Computed values

Q: What does HSE06 give for Ba2LaRuO6 (P-1) (at 8 GPa) (remark: not the ground state)?
A: The cell parameter a is 5.892 Å, the lattice constant b is 5.888 Å, the unit-cell parameter c is 5.930 Å, the crystallographic density Dx is 6.891 g/cm^3, the mean distance to the closest neighbouring atom is 2.112 Å and the shortest O–neighbor distance in the first coordination shell is 1.924 Å.

Task: estimate the r2SCAN+D3(BJ) result for HfZrS4 (P-3m1) (+2.25% biaxial strain in the (0001) plane).
Answer: cell parameter a 3.727 Å, unit-cell parameter c 11.58 Å, crystallographic density Dx 4.745 g/cm^3, mean distance to the closest neighbouring atom 2.567 Å, shortest S–neighbor distance in the first coordination shell 2.558 Å and longest S–neighbour distance in the first coordination sphere 2.575 Å

Q: What does HSE06 give for KNa2BiBr6 (R3) (+0.8% biaxial strain in the (0001) plane)?
A: The cell parameter a is 7.687 Å, the unit-cell parameter c is 20.51 Å, the crystallographic density Dx is 3.672 g/cm^3, the mean distance to the closest neighbouring atom is 2.935 Å, the shortest Bi–neighbor distance in the first coordination shell is 2.845 Å and the longest Bi–neighbour distance in the first coordination sphere is 2.920 Å.

Task: estimate the r2SCAN result for FrLuS2 (P63/mmc).
Answer: cell parameter a 4.019 Å, unit-cell parameter c 16.35 Å, crystallographic density Dx 6.713 g/cm^3 and mean distance to the closest neighbouring atom 2.925 Å

Q: What does r2SCAN give for WRuNi2 (Cmmm)?
A: The cell parameter a is 5.137 Å, the lattice constant b is 5.141 Å, the unit-cell parameter c is 3.782 Å, the crystallographic density Dx is 13.38 g/cm^3, the mean distance to the closest neighbouring atom is 2.568 Å and the avg. distance from W to its 12 NNs is 2.605 Å.

Task: estimate the r2SCAN result for Na2La4Ta2S11O (P1) (at 1.5 GPa).
Answer: cell parameter a 6.436 Å, lattice constant b 7.217 Å, unit-cell parameter c 9.552 Å, crystallographic density Dx 4.986 g/cm^3, mean distance to the closest neighbouring atom 2.470 Å and shortest La–neighbor distance in the first coordination shell 2.476 Å

Q: What does r2SCAN give for silver(II) sulphate (P-1)?
A: The cell parameter a is 4.710 Å, the lattice constant b is 4.761 Å, the unit-cell parameter c is 8.219 Å, the crystallographic density Dx is 4.113 g/cm^3, the mean distance to the closest neighbouring atom is 1.592 Å and the shortest S–neighbor distance in the first coordination shell is 1.473 Å.

Q: What does r2SCAN give for YWN3 (R3c) (at 5 GPa)?
A: The cell parameter a is 5.515 Å, the unit-cell parameter c is 13.55 Å, the crystallographic density Dx is 8.783 g/cm^3, the mean distance to the closest neighbouring atom is 1.966 Å, the shortest N–neighbor distance in the first coordination shell is 1.874 Å and the longest N–neighbour distance in the first coordination sphere is 1.874 Å.

Task: estimate the HSE06 result for In3Ga4P6As (R3m).
Answer: cell parameter a 4.017 Å, unit-cell parameter c 69.14 Å, crystallographic density Dx 4.559 g/cm^3, mean distance to the closest neighbouring atom 2.417 Å, shortest As–neighbor distance in the first coordination shell 2.462 Å and longest As–neighbour distance in the first coordination sphere 2.633 Å

Task: estimate the r2SCAN result for K2NbRuO6 (Fm-3m).
Answer: cell parameter a 7.864 Å, crystallographic density Dx 5.028 g/cm^3 and mean distance to the closest neighbouring atom 2.116 Å

Task: estimate the PBEsol result for Ti4ZnCoN2 (Amm2) (+1.2% biaxial strain in the (010) plane).
Answer: cell parameter a 4.192 Å, lattice constant b 2.905 Å, unit-cell parameter c 15.68 Å, crystallographic density Dx 5.978 g/cm^3, mean distance to the closest neighbouring atom 2.155 Å and shortest Ti–neighbor distance in the first coordination shell 2.018 Å

Task: estimate the r2SCAN+rVV10 result for SnSb2Te4 (R-3m) (-1% uniaxial strain along [1-100]).
Answer: cell parameter a 4.303 Å, unit-cell parameter c 42.32 Å, crystallographic density Dx 6.367 g/cm^3, mean distance to the closest neighbouring atom 3.045 Å, shortest Sn–neighbor distance in the first coordination shell 3.121 Å and longest Sn–neighbour distance in the first coordination sphere 3.126 Å
Experimentally, unstrained SnSb2Te4 (R-3m) has a = 4.296, c = 41.542 Å (powder X-ray diffraction at room temperature). Experimentally, unstrained SnSb2Te4 (trigonal, R-3m) has a density of 6.493 g/cm³ (calculated from lattice parameters).

Q: What does r2SCAN give for In4SnO8 (C2/m) (-2.4% uniaxial strain along [001]) (remark: doubtful: two programs disagree under PBEsol)?
A: The cell parameter a is 13.36 Å.

Task: estimate the r2SCAN result for ScIrRh6 (Fm-3m).
Answer: cell parameter a 7.684 Å, crystallographic density Dx 12.51 g/cm^3 and mean distance to the closest neighbouring atom 2.717 Å

Q: What does r2SCAN give for L12 VRh3 (-0.75% uniaxial strain along [111])?
A: The cell parameter a is 3.768 Å, the crystallographic density Dx is 11.16 g/cm^3, the mean distance to the closest neighbouring atom is 2.656 Å, the shortest Rh–neighbor distance in the first coordination shell is 2.656 Å, the longest Rh–neighbour distance in the first coordination sphere is 2.673 Å and the average strain perpendicular to the loading direction is 0.152 %.
As measured, unstrained VRh3 (γ′, Cu3Au type, Pm-3m) has a = 3.784 Å.

Q: What does r2SCAN give for ZrCu2Ga (Fm-3m) (-2.25% uniaxial strain along [111])?
A: The cell parameter a is 6.162 Å, the crystallographic density Dx is 8.180 g/cm^3, the mean distance to the closest neighbouring atom is 2.599 Å, the shortest Zr–neighbor distance in the first coordination shell is 2.650 Å, the longest Zr–neighbour distance in the first coordination sphere is 2.675 Å and the average strain perpendicular to the loading direction is 0.679 %.